We ran DFT (LDA) on a sheet of Cu2WS4 and found that its calculated band gap Eg is 1.61 eV.
When GeBi₂Se₂Te₂ in R3̄m is calculated with DFT (LDA), the calculated band gap Eg is 0.00 eV.
When silver oxide (Ag₂O) in Fm3̄m is calculated with DFT-HSE06, the calculated band gap Eg is 0.00 eV. Experimentally, Ag2O (Pn-3m) has a band gap of 1.2 eV (approximate value).
When AgGaO2 in R3m is calculated with revPBE, the calculated band gap Eg is 0.37 eV. As measured, AgGaO2 (β, cristobalite type) has a band gap of 2.18 eV.
We ran PBE+D3(BJ) on lithium cuprate (Li₂CuO₂) in Immm and found that its calculated band gap Eg is 1.27 eV.
We ran DFT-r2SCAN on Hf2ZrSnSe8 in I-42m and found that its calculated band gap Eg is 0.76 eV.
We ran PBE+D3 on Cs₂PbZnBr₆ in I4/m and found that its calculated band gap Eg is 1.73 eV.
When ordered CaTe₀.₇₅Se₀.₂₅ in Pm3̄m is calculated with revTPSS, the calculated band gap Eg is 1.62 eV.
When MnSnN₂ in C2/m is calculated with DFT-PBE, the calculated band gap Eg is 0.00 eV.
When Ba₃SiO in Pm3̄m is calculated with DFT-r2SCAN, the calculated band gap Eg is 0.00 eV. In the lab, Ba3SiO (orthorhombic inverse perovskite, Pnma) shows a band gap of 0.62 eV (ceramic, 300 K, diffuse reflectance).
When MoTaS₃Se in P3m1 is calculated with r2SCAN+rVV10, the calculated band gap Eg is 0.00 eV.
When CsAuSe in Cmcm (biaxially strained by +2.25% in the (001) plane) is calculated with DFT-PBE, the calculated band gap Eg is 1.61 eV.
We ran HSE06@PBE on Li2TaNbO6 in R-3 (at 2.5 GPa) and found that its calculated band gap Eg is 4.78 eV.
When GaAlO₃ in I4/mcm is calculated with HSE06@PBE, the calculated band gap Eg is 1.64 eV. In the lab, GaAlO3 (alloy, R-3c) shows a band gap of 6.45 eV (film, XPS energy-loss onset).
We ran PBE+D3(BJ) on iridium ditelluride (IrTe₂) in C2/m and found that its calculated band gap Eg is 0.00 eV. Experiment gives it a band gap of 0 eV (a metal, no gap).
We ran GLLB-SC on ordered In₀.₅Ga₀.₅Se in P6̄m2 (biaxially strained by +1.6% in the (0001) plane) and found that its calculated band gap Eg is 0.87 eV.